{"formula": "HfPbS3", "sg": "Pnma, no. 62", "expt.": "volume = 23.40 Å³/atom (diffraction)", "xc": "r2SCAN", "volume [Å³/atom]": 24.3}
{"formula": "Rb7Mn8F23", "sg": "Amm2", "xc": "r2SCAN+U", "computed least direct gap [eV]": 3.58}
{"formula": "RhMnAs", "sg": "P4/nmm, no. 129", "xc": "r2SCAN", "density [g/cm³]": 8.37, "energy above competing phases [meV/atom]": 52, "cohesive energy [eV/atom]": 4.31, "states at Fermi level [per eV per atom]": 0.46}
{"formula": "CoOsSbO6", "sg": "P42nm", "xc": "r2SCAN", "magnetic moment [μB/atom]": 0.10}
{"formula": "Au2SrO2", "sg": "I41/amd, no. 141", "xc": "r2SCAN+rVV10", "formation energy [eV/atom]": -1.25}
{"formula": "Gd2O2Se", "sg": "P-3m1, no. 164", "expt.": "volume = 17.81 Å³/atom (diffraction)", "xc": "HSE06", "volume [Å³/atom]": 18.0}
{"formula": "AgCsTe2", "sg": "P4/nmm, no. 129", "case": "element: Te", "xc": "r2SCAN, initial state alone", "mean initial-state estimate of the Te 3d5/2 binding energy [eV]": 571.68, "range of the initial-state estimates of Te 3d5/2 over the sites [eV]": 0.75}
{"formula": "HfLa2O4Te", "sg": "P4/mmm, no. 123", "xc": "PBE", "formation energy [eV/atom]": -3.00}
{"formula": "TiAl2O5", "sg": "Cc, no. 9", "expt.": "TiAl2O5 (Cmcm): density = 3.7 g/cm³", "xc": "r2SCAN+rVV10", "density [g/cm³]": 4.07, "energy above competing phases [meV/atom]": 21, "cohesive energy [eV/atom]": 6.68}
{"formula": "BaCs2S2", "sg": "R-3m, no. 166", "xc": "r2SCAN+rVV10", "magnetic moment [μB/atom]": 0.00}
{"formula": "Al2CaSiO6", "sg": "P21/c, no. 14", "xc": "r2SCAN", "magnetic moment [μB/atom]": 0.00}
{"formula": "Bi3O3ClF2", "sg": "Pmn21", "xc": "PBE", "density [g/cm³]": 7.89, "cohesive energy [eV/atom]": 3.92}